Computed values

BaRu2Sb2 (I4/mmm, tetragonal) / HSE06 / theoretical band gap: 0.00 eV
Cd3Mg3S4Se2 (C2/m, monoclinic) / r2SCAN / mean atomic volume: 19.9 A^3/atom
MgCdHg2Se4 (P3m1, trigonal), P3m1 order with 30% unlike pairs / PET-OMat-S (machine-learned potential) / Debye temperature derived from elastic moduli: 170.8 K
Ba2CoAuN (P4/mmm, tetragonal) / MGGAC / density of states within about 0.2 eV of the Fermi energy: 0.449 states/eV per atom
BaGe2As2 (P42mc) / SOGGA11 / mean atomic volume: 26.6 A^3/atom; vs observed: volume = 26.26 Å³/atom (diffraction)
AgNi8In3 (R3m), +1% biaxial strain in the (10-10) plane / PET-OMat-S (machine-learned potential) / mean atomic volume: 13.9 A^3/atom
Sc4ZrNi5 (P4/mmm, tetragonal), +4.5% shear strain between [001] and [100] / PET-MAD-S 1.6 (machine-learned potential) / elastic strain energy: 3.579 meV/atom / σ_shear: 1.666 GPa
Rh4CuZnGa2 (P4/mmm, tetragonal) / r2SCAN / a-axis lattice constant: 4.219 Å / c lattice constant: 5.958 Å / crystallographic density D_x: 10.65 g cm⁻³ / mean distance to the closest neighbouring atom: 2.581 Å
double perovskite strontium aluminum tantalate / r2SCAN / median photon energy hν for optical transitions: 9.713 eV
C22H8S6 (P-1, triclinic), at 1 GPa / LDA (remark: doubtful) / conduction-band effective mass: 8.30 m_0
BaSrAu2S2Cl2 (P4mm, tetragonal) / PBEsol / mean atomic volume: 23.5 A^3/atom
VPt2S6 (R-3, rhombohedral), spins alternating (10-10) planes / rVV10 / net magnetic moment μ: 0.00 μ_B/atom